We ran PBEsol on HgSn$_{2}$Pb$_{2}$Se$_{5}$ in Cm and found that its lowest optical phonon at the zone centre (negative if imaginary) is 22.14 cm⁻¹. When tetragonal YC2 in I4/mmm (-1% biaxial strain in the (001) plane) is calculated with HISS, the lowest optical phonon at the zone centre (negative if imaginary) is 355.8 cm⁻¹. We ran PBEsol on YScPdAg in Amm2 and found that its lowest optical phonon at the zone centre (negative if imaginary) is 81.18 cm⁻¹. We ran r²SCAN on InCa$_{2}$SbO$_{6}$ in C2/m and found that its lowest optical phonon at the zone centre (negative if imaginary) is 59.42 cm⁻¹, its mean electronic relative permittivity is 3.868 and its long-wavelength refractive index (mean over directions) is 1.967. We ran PBEsol on Pd$_{3}$Pt$_{6}$ScY$_{2}$ in C2/m (-1.5% (010) biaxial strain) and found that its lowest optical phonon at the zone centre (negative if imaginary) is 83.48 cm⁻¹. We ran HSE06 on IrBaGe in P4/nmm and found that its lowest optical phonon at the zone centre (negative if imaginary) is 65.18 cm⁻¹. When zinc blende ZnS (under +4.5% shear between [110] and [001]) is calculated with PBEsol, the lowest optical phonon at the zone centre (negative if imaginary) is 274.8 cm⁻¹, the mean electronic relative permittivity is 6.084 and the long-wavelength refractive index (mean over directions) is 2.467. Experiment gives unstrained ZnS (F-43m) an electronic permittivity of 5.13 and a refractive index of 2.364 (at 600 nm, minimum deviation in a prism). We ran r²SCAN on Cu$_{4}$PtNb in F$\bar{4}$3m (-1.6% (110) biaxial strain) and found that its lowest optical phonon at the zone centre (negative if imaginary) is 100.6 cm⁻¹. We ran r²SCAN on Zr2MoPd in P4/mmm and found that its lowest optical phonon at the zone centre (negative if imaginary) is 90.85 cm⁻¹. When wolframite-type MoNiO$_{4}$ in P2/c (-1.2% axial strain in the [100] direction) is calculated with PBEsol (remark: not the ground state), the lowest optical phonon at the zone centre (negative if imaginary) is 113.7 cm⁻¹. We ran PBEsol on NiCuBa$_{2}$Ge$_{6}$ in Amm2 (keeping the Ba$_{2}$CuAgGe$_{6}$ lattice) and found that its lowest optical phonon at the zone centre (negative if imaginary) is 74.15 cm⁻¹. When CdCN$_{2}$ in R$\bar{3}$m (+1% (0001) biaxial strain) is calculated with PBEsol, the lowest optical phonon at the zone centre (negative if imaginary) is 183.9 cm⁻¹, the mean electronic relative permittivity is 4.604, the long-wavelength refractive index (mean over directions) is 2.146 and the birefringence (extraordinary less ordinary index) is 0.730.